Simulation summary

[r²SCAN+rVV10] orthorhombic InZnAsTe (Pmn2_1, orthorhombic): average volume per atom = 28.1 A^3/atom
[r2SCAN] rhombohedral Al2Hf5C3 (R-3m, rhombohedral), (01-12)-oriented surface: work function Φ = 3.79 eV
[r2SCAN] tetragonal Al4Ta2Zr (I4/mmm, tetragonal), (1 0 1)-oriented surface: work function Φ = 4.56 eV
[r2SCAN] rhombohedral MoW4Ta2 (R-3m, rhombohedral), (10-17)-oriented surface: work function Φ = 4.78 eV
[a fit to the RPA's screening (on r²SCAN's bands)] monoclinic CdAg4Si2S7 (Cc, monoclinic): inverse screening length = 1.27 Å⁻¹
[r2SCAN] monoclinic Pd4Fe3 (C2/m, monoclinic): net magnetic moment μ = 1.51 Bohr magnetons per atom
[r2SCAN] cubic Au32SeS15 (P-43m, cubic), (1 1 0)-oriented surface (remark: perhaps lowered by a distortion): specific surface energy = 0.52 J m-2
[RPBE] cubic InPu3N (Pm-3m, cubic), (1 1 1)-oriented surface: RPBE molecular adsorption energy of N2 = -0.53 eV
[r2SCAN] tau4-Al3FeSi2 (Pbcn, orthorhombic), Cl interstitial: interstitial chlorine binding energy = -1.21 eV, relaxation volume of one Cl interstitial = 22.5 Å3, Δμ_tot of the cell upon incorporation of a single Cl atom = 0.00 μB
[r²SCAN+rVV10] Sr2La2O5 (Cmce): formation energy from the elements = -3.38 eV per atom
[r2SCAN] hexagonal AlAuTi (P6_3/mmc, hexagonal), (0001)-oriented surface: r²SCAN adsorption energy of F = -2.381 eV
[r2SCAN] GdAuGa2 (Cmcm): net magnetic moment μ = 1.81 Bohr magnetons per atom
[r2SCAN] orthorhombic Ni3Sc2Si4 (Cmce, orthorhombic): average volume per atom = 13.4 A^3/atom
[r2SCAN] orthorhombic Ni4La3Si4 (Immm, orthorhombic), (0 1 3)-oriented surface, spin polarization neglected: specific surface energy = 1.29 J m-2
[HSE06] ZnZrF6 (R-3): computed E_g (direct) = 8.69 eV
[r2SCAN] tetragonal B16As8P7N (I-4, tetragonal), (1 1 4)-oriented surface: specific surface energy = 1.65 J m-2
[r2SCAN] Ag16Zn8TiSi7Se32 (I-4), (100) surface: specific surface energy = 0.88 J m-2
[r2SCAN] AlTa2C MAX phase: bulk modulus B = 208 GPa; vs expt.: bulk modulus 251 GPa (by compression in a diamond-anvil cell)
[G0W0 from r²SCAN (with r²SCAN's spin-orbit coupling added)] orthorhombic ZnNa2Br4 (Pnma, orthorhombic): computed direct bandgap E_g,dir (G0W0 with SOC) = 6.51 eV, computed difference between the direct and fundamental band gaps (G0W0+SOC) = 0.00 eV
[r2SCAN] cubic Rh5Sr8 (Pm-3m, cubic), (1 1 1)-oriented surface: r²SCAN adsorption energy of CO = -3.09 eV
[r2SCAN] orthorhombic PtCoTi (Cmcm, orthorhombic): bulk modulus B = 190 GPa
[r2SCAN] orthorhombic TaTiN (Cmmm, orthorhombic), (0 2 1)-oriented surface: work function Φ = 4.34 eV
[r2SCAN] monoclinic Cr4Al3PdMg4S16 (P2/m, monoclinic), (1 1 1)-oriented surface: specific surface energy = 0.81 J m-2
[r2SCAN] orthorhombic Lu2CaO4 (Pnma, orthorhombic): electronic contribution to the dielectric constant = 3.99, frequency of the lowest-lying optic mode at the zone centre = 40 cm^-1, highest Γ-point phonon frequency including LO–TO splitting = 660 cm^-1